Calculated properties

[r²SCAN] V6Zn2C (vanadium zinc carbide) [P-62m, #189]: cell volume per atom = 12.5 Å3/atom
[r²SCAN] Ba2PtAg3In4 [P-4m2]: cell volume per atom = 26.5 Å3/atom
[r²SCAN] Ca-Pd-Pt compound Ca3PdPt2 [Cmmm, #65]: cell volume per atom = 21.0 Å3/atom
[r²SCAN] Sr2BiIn3O8 [R3m]: cell volume per atom = 16.0 Å3/atom
[r²SCAN] Y2Cu5Zn5 [Pmmm]: cell volume per atom = 15.5 Å3/atom
[r²SCAN+rVV10] Sr2PbTe3 [Immm]: cell volume per atom = 36.2 Å3/atom
[r²SCAN] MnPd14Cu [P4/mmm]: cell volume per atom = 14.7 Å3/atom
[r²SCAN] La-Ru-Al compound La8RuAl2 [C2/m, #12]: cell volume per atom = 30.4 Å3/atom
[r²SCAN+rVV10] C15H9F5N2O2 [P-1]: cell volume per atom = 9.7 Å3/atom
[r²SCAN] AgHf4N3 (silver hafnium nitride) [R-3m, #166]: cell volume per atom = 13.8 Å3/atom
[r²SCAN+rVV10] TlSr5I5 (thallium strontium iodide) [C2/m, #12]: cell volume per atom = 42.9 Å3/atom
[r²SCAN] cesium metaperiodate [Pnma, #62]: cell volume per atom = 21.2 Å3/atom [experimental value: volume = 21.20 Å³/atom (diffraction)]
[r²SCAN] Zr3CAs [Cmcm, #63]: cell volume per atom = 17.3 Å3/atom
[r²SCAN] Ba2Pd4ZnAs3 (barium palladium zinc arsenide) [P-4m2, #115]: cell volume per atom = 20.9 Å3/atom
[r²SCAN] CaLa2HfP4 [P2/m]: cell volume per atom = 24.1 Å3/atom
[r²SCAN] Ca3Co2Ga7 [Cmmm]: cell volume per atom = 19.1 Å3/atom
[r²SCAN] Tm3Ni7B2 (thulium nickel boride) [P63/mmc, #194]: cell volume per atom = 12.7 Å3/atom
[r²SCAN+rVV10] Cs-K-Na-Bi compound CsKNaBi [P-3m1, #164]: cell volume per atom = 42.5 Å3/atom
[r²SCAN+rVV10] C10H8N6O7 [P-1, #2]: cell volume per atom = 9.7 Å3/atom
[r²SCAN+rVV10] Rb2GdTmS4 (rubidium gadolinium thulium sulfide) [P-3m1, #164]: cell volume per atom = 26.8 Å3/atom
[r²SCAN+U] Sr2CuIrO6 [I4/m]: cell volume per atom = 12.3 Å3/atom
[r²SCAN] Fe2Ni6Ge (iron nickel germanide) [C2/m, #12]: cell volume per atom = 11.2 Å3/atom
[r²SCAN] UPdGa [P-62m]: cell volume per atom = 19.9 Å3/atom
[r²SCAN] Ta2Cr4Al3C3 [C2/c]: cell volume per atom = 11.9 Å3/atom
[r²SCAN] Sc-Ru-Zn-Ga compound ScRu4ZnGa2 [P4/mmm, #123]: cell volume per atom = 14.2 Å3/atom
[r²SCAN] Mg5Ag3In [P63/mcm]: cell volume per atom = 19.7 Å3/atom
[r²SCAN+rVV10] Cs3CrS4 (cesium chromium sulfide) [Cm, #8]: cell volume per atom = 32.2 Å3/atom
[r²SCAN+rVV10] Cs3Tb2YSe6 (cesium terbium yttrium selenide) [C2/m, #12]: cell volume per atom = 32.0 Å3/atom
[r²SCAN] La-Ni-Pt compound La7NiPt4 [Cm, #8]: cell volume per atom = 29.1 Å3/atom
[r²SCAN] Ti-Nb-Pt compound TiNb2Pt [P42/mmc, #131]: cell volume per atom = 16.9 Å3/atom
[r²SCAN] ordered Hf0.5Ti1.5N [P-3m1, #164]: cell volume per atom = 13.2 Å3/atom
[r²SCAN] antiperovskite TlSm3C: cell volume per atom = 25.6 Å3/atom